formula, space group, case, functional, volume per atom [Å^3/atom], expt.
Fe2Ga3, P-3m1, -, r2SCAN, 15, -
rock-salt CeO, -, -, r2SCAN, 16, -
Sc4SeS3, No. 65, -, r2SCAN, 18, -
Na3ScF6, P21/c, -, r²SCAN+rVV10, 13, volume = 13.20 Å³/atom (diffraction)
Pd2V8O15, No. 15, -, r2SCAN, 10, -
Pd15Cu4Cd, No. 123, -, r²SCANh, 14, -
orthorhombic BaGe2, -, -, r²SCAN+rVV10, 30, BaGe2 (I41/amd): volume = 27.76 Å³/atom (diffraction)
RaBiO2Cl, No. 63, -, r²SCAN+rVV10, 23, -
MgNi4O8, No. 166, -, r²SCAN+U, 10, -
ThSi, Pnma, -, PBEsol, 24, volume = 24.08 Å³/atom (diffraction)
Ti4MnBi2, No. 140, -, r2SCAN, 20, -
stannite-type Cu2ZnGeSe4, -, -, r2SCAN, 22, volume = 21.73 Å³/atom (diffraction)
V2O3, No. 206, -, HSE06, 10, V2O3 (R-3c): volume = 9.86 Å³/atom (diffraction)
TiV2C3, C2/m, -, r2SCAN, 9, -
RbAlSiO4, Pna21, -, PBE0, 16, -
NaCa6La, No. 225, spin-paired calculation, r2SCAN, 42, -